Computed values

W2MoGeC4 (P3m1, #156) (biaxially strained by -1% in the (11-20) plane) was studied in HSE06, where its computed bandgap equals 0.00 eV.
Within HSE06, CoPt5Cu6 (P-62m, #189) is found to have a magnetic moment of 0.22 μ_B/atom.
Within r²SCAN, Ba2SnMnO6 (Fm-3m) (remark: not the ground state) is found to have a magnetic moment of 0.30 μ_B/atom.
Within PET-MAD-S 1.6+D3(BJ) (machine-learned potential), GaAl2P2Sb (I-4m2) is found to have a K0 of 70 GPa.
calcium tungstate (P2/c, #13) was studied in HSE06, where its computed bandgap equals 4.86 eV.
Within r²SCAN, In6AlAs6Sb (R3m, #160) is found to have an a-axis lattice constant of 4.319 angstrom, a lattice parameter c of 74.33 angstrom, a ρ of 5.339 g cm⁻³ and an average nearest-neighbor distance ⟨dNN⟩ of 2.635 angstrom.
Within r²SCAN, ordered Cs0.5Rb0.5LuO2 (P-6m2, #187) is found to have a computed minimum vertical band gap of 3.545 eV.
CsScS2 (P-3m1, #164) was studied in LDA, where its elastic constant C33 equals 141.9 GPa, its elastic constant C44 equals 29.13 GPa, its Poisson's ratio (Hill) equals 0.273, its speed of sound (longitudinal, polycrystalline) equals 4.945 km s⁻¹, its transverse elastic wave velocity in the polycrystal equals 2.766 km s⁻¹ and its θD^el equals 317.5 K.
Within MS1, ordered AlP0.2As0.8 (I-4m2, #119) is found to have a formation enthalpy of -0.64 eV atom⁻¹.
CdZnSnSe4 (I-4, #82) (biaxially strained by +1% in the (001) plane) was studied in HSE06, where its computed minimum vertical band gap equals 1.779 eV.
HgMoO4 (C2/c) (+1.6% uniaxial strain along [100]) was studied in r²SCAN, where its computed bandgap equals 2.47 eV.
chalcopyrite cadmium germanium phosphide (biaxially strained by -2% in the (110) plane) was studied in MACE-MPA-0 (machine-learned potential), where its atomic volume equals 22.7 Å³/atom. In experiments on unstrained CdGeP2 (I-42d), the volume is 22.15 Å³/atom (diffraction).
Within optPBE-vdW, Al3PAsSb (Cm, #8) is found to have a computed minimum vertical band gap of 1.060 eV.
Lu3Zr2N4 (P-3m1, #164) (in the unit cell of Y3Zr2N4) was studied in r²SCAN, where its room-temperature resistivity equals 69.3 μΩ cm.
TaRuCo (P63/mmc, #194) (uniaxial strain ∥ [0001]: +3%, transverse dimensions constant) was studied in MACE-MPA-0 (machine-learned potential), where its strain energy equals 16.32 meV/atom and its uniaxial stress (tension positive) equals 11.77 GPa.
Within HSE06, rutile germania is found to have a computed bandgap of 3.82 eV. In experiments on it, the band gap is 4.68 eV (rutile, 10 K, optical absorption).
Within LDA, MoNb5N6 (P-6m2) is found to have a density of electronic states g(E) within roughly 0.4 eV on either side of the Fermi level of 0.290 states/eV per atom.
Within GW (G₀W₀@PBEsol), TiAg (Pm-3m) is found to have a density of electronic states g(E) within roughly 0.2 eV on either side of the Fermi level of 0.910 states/eV per atom and a spin polarization near the Fermi level of 9.40 %.
PbSi7C8 (P-4m2) was studied in TASK, where its me* equals 0.31 m0.
BeMg2Zn2Te5 (R3m) (-2.4% uniaxial strain along [1-100]) was studied in r²SCAN, where its static dielectric constant κ equals 8.9.
Within r²SCAN+D4, GaAlTe2Se (Cmc21, #36) is found to have a computed bandgap of 1.04 eV.
Within HSEsol, TiMo2Ni9 (Fmmm, #69) is found to have an atomic volume of 11.1 Å³/atom.
ordered Ga0.75Al0.25As0.75Sb0.25 (R3m, #160) was studied in PET-MAD-S 1.6 (machine-learned potential), where its elastic constant C44 equals 32.83 GPa, its Poisson's ratio (Hill) equals 0.248, its Vickers hardness HV from an empirical formula equals 5.535 GPa, its speed of sound (longitudinal, polycrystalline) equals 4.689 km s⁻¹, its transverse elastic wave velocity in the polycrystal equals 2.715 km s⁻¹ and its θD^el equals 309.6 K.
Within revTPSS, Ti2Se (P63/mmc) (on the lattice of Hf2Se) is found to have a density of electronic states g(E) within roughly 0.2 eV on either side of the Fermi level of 0.784 states/eV per atom.